PBEsol predicts that the point defect B_i^{0} in Y6Ge2As3Se [P-1, triclinic] (supercell of 36 atoms) has a DOS within ~0.4 eV of EF of 0.282 states/eV per atom.
Measurements on TiCo2Sn (Fm-3m) find a volume of 14.02 Å³/atom (diffraction). PET-OMat-S (machine-learned potential) gives TiCo2Sn [P4/mmm] an atomic volume of 14 Å3/atom.
Experiment gives undoped LaNbO4 (monoclinic fergusonite, C2/c) a band gap of 4.35 eV (powder, UV-vis diffuse reflectance). r2SCAN gives the point defect As_Nb in t-LaNbO4 (substitution level 1/10) a calculated largest spacing between adjacent energy levels near the Fermi level of 4.679 eV and a calculated E_LUMO − E_HOMO of 4.679 eV.
LDA gives the point defect Sn_Zn in Ca5Zn2Al [Fmmm, orthorhombic] (substitution level 1/8) a DOS within ~0.4 eV of EF of 0.873 states/eV per atom.
TM gives the point defect Pt_Ru in MgRuFeP2 [I-4m2, tetragonal] (substitution level 1/5) a DOS within ~0.4 eV of EF of 0.434 states/eV per atom.
HSE06 predicts that a (110) slab of Sc2InAlN4 [P4/mmm, tetragonal] (film 6.7 angstroms in thickness) has a surface energy of 1.0 J m⁻².
Experiment gives bulk PbTe (Fm-3m) a band gap of 0.3 eV (298 K). HISS predicts that a (11-20) slab of PbTe [P63/mmc, hexagonal] (film 11.2 angstroms in thickness) has a calculated energy gap of 0.4 eV.
PBEsol predicts that InCuHfSe3 [P21/m] has an atomic volume of 23 Å3/atom.
BEEF-vdW gives the point defect P_As in HfZrAs2S2 [C2, monoclinic] (substitution level 1/10) (remark: doubtful: it includes the strain energy of another functional's geometry) an energy of substitution of -0.2 eV.
HISS predicts that a (100) slab of TbAgTe2 [P-421m, tetragonal] (film 6.9 angstroms in thickness) (remark: not the ground state) has a calculated energy gap of 2.1 eV.
r2SCAN gives La2Ir2Cu [Immm, orthorhombic] an a of 4.312 Å, a unit-cell parameter b of 5.817 Å, a c-axis length of 8.527 Å, a crystal density of 11.27 g/cc, a mean nearest-neighbor separation of 2.742 Å and a shortest interatomic contact of 2.594 Å.
r²SCAN+rVV10 predicts that the point defect Sn_V (site 1 of 2) in V2NbMoTe8 [Pmm2, orthorhombic] (substitution level 1/4) has a DOS within ~0.4 eV of EF of 0.481 states/eV per atom, a spin polarization P close to the Fermi level of 5.75 % and a maximum local spin moment of 1.581 μB.
r²SCAN0 gives In3GaSeS3 [Pm, monoclinic] a calculated largest spacing between adjacent energy levels near the Fermi level of 3.084 eV and a calculated E_LUMO − E_HOMO of 3.084 eV.
r²SCAN-L predicts that the point defect Co_Pt in Fe3PtNi4 [I4/mmm, tetragonal] (substitution level 1/4) (remark: doubtful: it includes the strain energy of another functional's geometry) has an energy of substitution of 0.1 eV.
OFR2 predicts that the point defect v_Ir^{0} in Ti2Ir6B [Fm-3m, cubic] (supercell of 36 atoms) has a DOS within ~0.4 eV of EF of 0.385 states/eV per atom.
r²SCAN+rVV10 gives KSrBr3 [R-3, rhombohedral] a calculated largest spacing between adjacent energy levels near the Fermi level of 5.133 eV and a calculated E_LUMO − E_HOMO of 5.133 eV.
r2SCAN gives Cd substituting for Hf in rock-salt HfN [Fm-3m] (3.7% Cd) a DOS within ~0.4 eV of EF of 0.266 states/eV per atom.
HSE06 predicts that a (11-20) slab of SrCuSb [P63/mmc, hexagonal] (film 6.7 angstroms in thickness) has an ionization potential (IP) of 4.2 eV.
HSE06 gives a (100) slab of Cs2CdGeTe4 [I-42m, tetragonal] (film 18.0 angstroms in thickness) a surface energy of 0.1 J m⁻².
PBEsol predicts that Zr substituting for Sc in rock-salt ScSe [Fm-3m] (1 in 16) has a DOS within ~0.4 eV of EF of 0.624 states/eV per atom.
r2SCAN predicts that a (11-20) slab of BaRu2O6 [P-31m, trigonal] (film 10.6 angstroms in thickness) has a DOS within ~0.2 eV of EF of 0.498 states/eV per atom.
LDA gives a neutral Cs vacancy in Cs2CuMnCl6 [I4/mmm] (30-atom cell, from the pure elements) (remark: doubtful: it includes the strain energy of another functional's geometry) an E_f of 4.6 eV.
AK13 gives orthorhombic CaGeO3 perovskite a calculated largest spacing between adjacent energy levels near the Fermi level of 2.838 eV and a calculated E_LUMO − E_HOMO of 2.838 eV.
r²SCAN+D3(BJ)+SOC predicts that a neutral Rb interstitial in Rb2Te5 [C2/m] (28-atom cell, Rb-rich) (remark: doubtful: it includes the strain energy of another functional's geometry) has an E_f of -0.6 eV.